r²SCAN gives ordered TaAs0.4P0.6 (P-6m2, hexagonal) (remark: doubtful) a phonon-limited basal-plane resistivity at 300 K of 32.67 micro-ohm cm, a 300 K lattice-scattering resistivity along c of 14.87 micro-ohm cm, a λep of 0.078 and an electronic MFP λe (T = 300 K) of 24.51 nm.
AM05 gives Mg4CdSTe4 (Imm2, orthorhombic) (remark: doubtful: it includes the strain energy of another functional's geometry) an enthalpy of formation of -0.78 eV per atom.
rMS-RPBEl predicts that ZnHg2CdTe4 (Cm, monoclinic) (remark: doubtful: it includes the strain energy of another functional's geometry) has an enthalpy of formation of -0.32 eV per atom.
Experimentally, Bi2Te3 (R-3m) has a volume of 33.87 Å³/atom (diffraction). r2SCAN+D3(BJ) gives rhombohedral dibismuth tritelluride a cell volume per atom of 35.0 Å³ per atom.
HSE06 gives CoFeCeP2 (I-4m2, tetragonal) a calculated Eg of 0.00 eV.
LDA predicts that MoNbS4 (Amm2, orthorhombic) has a N(E) within ~0.2 eV of EF of 0.518 states/eV per atom.
HSE06 predicts that CoRuVSi3 (R3m, rhombohedral) has a N(E) within ~0.2 eV of EF of 0.382 states/eV per atom, a G_VRH of 58.38 GPa, an E_Hill of 159.3 GPa, a second-order elastic constant C11 of 267.5 GPa, a second-order elastic constant C12 of 183.9 GPa and a second-order elastic constant C13 of 132.2 GPa.
Measurements on unstrained LaNbO4 (fergusonite, C2/c) find a refractive index of 2.077 (single crystal, least principal value). PBEsol predicts that fergusonite lanthanum orthoniobate ((001)-plane biaxial strain: -2.4%) has a wavenumber of the lowest-lying optical phonon at the Brillouin zone centre (negative if imaginary) of 116.1 cm^-1, an orientationally averaged electronic relative permittivity εr,∞ of 5.061 and a directionally averaged long-wavelength refractive index of 2.250.